DFT results

Within DFT-PBEsol, CsCl-type rhodium aluminide is found to have a bulk modulus B0 of 213 GPa. TiWN (space group P4/nmm) was studied in DFT-PBEsol, where its density of states within about 0.2 eV of the Fermi energy equals 0.802 states/eV per atom, its shear modulus (VRH average) equals 106.5 GPa, its Hill Young's modulus EH equals 280.6 GPa, its elastic stiffness c11 equals 451.8 GPa, its elastic stiffness c12 equals 223.9 GPa and its elastic stiffness c13 equals 164.3 GPa. trigonal ordered In0.5Al0.5P0.5As0.5 (space group #156) ((0001) plane strained biaxially by +1.5%) was studied in DFT-PBEsol, where its unit cell dimension a equals 4.137 Å, its lattice parameter c equals 6.641 Å, its D_calc equals 4.178 g/cm3, its average nearest-neighbor distance equals 2.448 Å, its smallest first-neighbour distance of aluminum equals 2.371 Å and its longest center-to-vertex distance in the Al coordination polyhedron equals 2.507 Å. Within DFT-PBEsol, rhombohedral TaSiB2 (space group #166) is found to have a density of states within about 0.2 eV of the Fermi energy of 0.505 states/eV per atom, a ⟨vF⟩ of 5.585 10⁵ m/s, an isotropically averaged Drude plasma energy of 6.662 eV, a ħω_p,ab of 6.405 eV, a ħω_p,c of 7.150 eV and a ρ × λ (directional average) of 7.261 10⁻¹⁶ Ω m². GaBPSb (space group P3m1) (+3% biaxial strain in the (0001) plane, other dimensions held) was studied in WC, where its calculated direct gap Eg,dir equals 0.400 eV. Measurements on HgS (F-43m) at ambient pressure find a volume of 25.05 Å³/atom (diffraction). β-mercuric sulfide (at a pressure of 2 GPa) was studied in DFT-PBEsol, where its volume equals 25 Å³/atom. In the lab, unstrained SrS (NaCl structure, Fm-3m) shows a smallest direct gap of 4.83 eV (2 K, at X). rock-salt SrS (space group Fm-3m) (+3.6% biaxial strain in the (001) plane, other dimensions held) was studied in GLLB-SC, where its calculated direct gap Eg,dir equals 5.476 eV. HfZrTi2N2 (space group Amm2) was studied in DFT-PBEsol, where its intrinsic resistivity at 300 K equals 30 μΩ cm. trigonal MoTaC2 (space group #164) was studied in DFT-r2SCAN, where its lowest zone-center optical phonon frequency (negative if imaginary) equals 141.9 cm^-1. Within SevenNet-0 (machine-learned potential), AlGa2N2P (space group I-4m2) is found to have a shear modulus (VRH average) of 43.83 GPa, a Hill Young's modulus EH of 115.9 GPa, an elastic stiffness c11 of 179.1 GPa, an elastic stiffness c12 of 65.98 GPa, an elastic stiffness c13 of 91.38 GPa and an elastic stiffness c33 of 128.3 GPa. Within DFT-PBEsol, rhombohedral Ni3Ti2S2 (space group #166) is found to have a density of states within about 0.2 eV of the Fermi energy of 0.928 states/eV per atom, a shear modulus (VRH average) of 60.38 GPa, a Hill Young's modulus EH of 159.6 GPa, an elastic stiffness c11 of 211.5 GPa, an elastic stiffness c12 of 100.8 GPa and an elastic stiffness c13 of 112.2 GPa. Within EAM (force field), L1₁-ordered PtCu (uniaxial strain ε = +4.5% along [0001]) is found to have a lowest zone-center optical phonon frequency (negative if imaginary) of 77.56 cm^-1. Within DFT (LDA), cubic LiHgN (space group #216) (remark: without LO-TO splitting) is found to have an ω_max(Γ) of 291 cm^-1. In experiments on GaAl2N3 (alloy, P63mc), the band gap is 4.87 eV (film, optical transmittance and reflectance). Within PBE0@PBE, tetragonal GaAl2N3 (space group #139) is found to have a calculated band gap of 4.6 eV. Within MEAM (force field), aluminium (Al) (uniaxial strain ε = -0.5% along [110]) is found to have an E_strain of 0.106 meV atom⁻¹ and an applied uniaxial stress (σ > 0 for tension) of -0.410 GPa. As measured, unstrained Y (P63/mmc) has a volume of 33.18 Å³/atom (diffraction). Within MEAM (force field), hcp Y (space group P63/mmc) (+1.5% biaxial strain in the (11-20) plane) is found to have a volume of 34 Å³/atom. When Cu (Fm-3m) at ambient pressure is measured, the C44 is 75 GPa (single crystal, 300 K), the Poisson's ratio is 0.34 (isotropic), the longitudinal speed of sound is 4700 m/s (typical value) and the transverse speed of sound is 2.31 km/s (298 K, isotropic medium value). When Cu (fcc, Fm-3m) at ambient pressure is measured, the Debye temperature is 310 K (298 K). Within DFT-PBEsol, copper (Cu) (at a pressure of 3 GPa) is found to have an elastic stiffness c44 of 98.43 GPa, a VRH Poisson's ratio of 0.344, a longitudinal wave velocity of the polycrystalline aggregate of 5.273 km s⁻¹, an isotropic aggregate VS of 2.571 km s⁻¹ and a θD from the mean sound velocity of 384.8 K. Within DFT-r2SCAN, alpha-yttrium dicarbide (at a pressure of 12 GPa) is found to have a density of states within about 0.2 eV of the Fermi energy of 0.229 states/eV per atom, a ⟨vF⟩ of 10.18 10⁵ m/s, an isotropically averaged Drude plasma energy of 7.401 eV, a ħω_p,ab of 6.878 eV, a ħω_p,c of 8.348 eV and a ρ × λ (directional average) of 9.910 10⁻¹⁶ Ω m². rhombohedral magnesium germanium nitride (MgGeN2) (space group #166) was studied in SevenNet-0 (machine-learned potential), where its elastic stiffness c44 equals 75.61 GPa, its VRH Poisson's ratio equals 0.285, its longitudinal wave velocity of the polycrystalline aggregate equals 7.711 km s⁻¹, its isotropic aggregate VS equals 4.231 km s⁻¹ and its θD from the mean sound velocity equals 654.7 K. TiTaNbAl5 (space group P4/mmm) was studied in rSCAN, where its density of states within about 0.2 eV of the Fermi energy equals 0.309 states/eV per atom. As measured, unstrained BaTiO3 (P4mm) has a density of 6012 kg/m³. As measured, unstrained BaTiO3 (R3m) has a = 5.654, c = 6.953 Å (diffraction). Within DFT-PBEsol, rhombohedral barium titanium oxide (uniaxial strain ε = -3% along [0001]) is found to have a unit cell dimension a of 5.661 Å, a lattice parameter c of 6.715 Å, a D_calc of 6.233 g/cm3, an average nearest-neighbor distance of 2.073 Å, a smallest first-neighbour distance of barium of 2.732 Å and a longest center-to-vertex distance in the Ba coordination polyhedron of 2.831 Å. Measurements on unstrained InP (F-43m) find a volume of 25.41 Å³/atom (diffraction). Within CHGNet 0.3.0 (machine-learned potential), indium(III) phosphide (InP) (uniaxial strain ε = -3% along [001]) is found to have a volume of 26 Å³/atom. Within PBE+D4, hawleyite (cadmium(II) sulfide) (uniaxial strain ε = +3.6% along [111]) is found to have an E_strain of 6.646 meV atom⁻¹ and an applied uniaxial stress (σ > 0 for tension) of 2.422 GPa. Li2CuPb (space group F-43m) (on the lattice of Li2CuSn) was studied in DFT (LDA), where its elastic stiffness c44 equals 62.49 GPa, its VRH Poisson's ratio equals 0.300, its longitudinal wave velocity of the polycrystalline aggregate equals 4.027 km s⁻¹, its isotropic aggregate VS equals 2.151 km s⁻¹ and its θD from the mean sound velocity equals 293.2 K. Within mBJ, tetragonal ZnInGaSe4 (space group #82) is found to have a CBM effective mass of 0.20 m₀. Within DFT-PBE, tetragonal GaYN2 (space group #115) is found to have a bulk modulus B0 of 132 GPa. Within DFT-r2SCAN, niccolite (nickel monoarsenide) ((11-20) plane strained biaxially by -1%) is found to have a density of states within about 0.2 eV of the Fermi energy of 0.483 states/eV per atom, a ⟨vF⟩ of 6.279 10⁵ m/s, an isotropically averaged Drude plasma energy of 6.734 eV and a ρ × λ (directional average) of 8.424 10⁻¹⁶ Ω m². zincblende beryllium selenide was studied in DFT-PBEsol, where its VRH Poisson's ratio equals 0.225, its longitudinal wave velocity of the polycrystalline aggregate equals 5.915 km s⁻¹, its isotropic aggregate VS equals 3.524 km s⁻¹ and its θD from the mean sound velocity equals 452.6 K. BeF2 (space group Fm-3m) was studied in DFT-r2SCAN (remark: doubtful), where its unit cell dimension a equals 4.519 Å. As measured, ZnSe0.5Te0.5 (alloy, F-43m) at ambient pressure has a band gap of 2.3 eV. Within PBE0@PBE, tetragonal ordered ZnSe0.5Te0.5 (space group #115) (at a pressure of 6 GPa) is found to have a calculated direct gap Eg,dir of 2.829 eV. HfNb3N4 (space group P-6m2) was studied in DFT-PBEsol, where its intrinsic resistivity at 300 K equals 24 μΩ cm. Within DFT-PBE, TaHfC2 (space group P-3m1) (on the lattice of TaNbC2) is found to have a calculated band gap of 0.0 eV.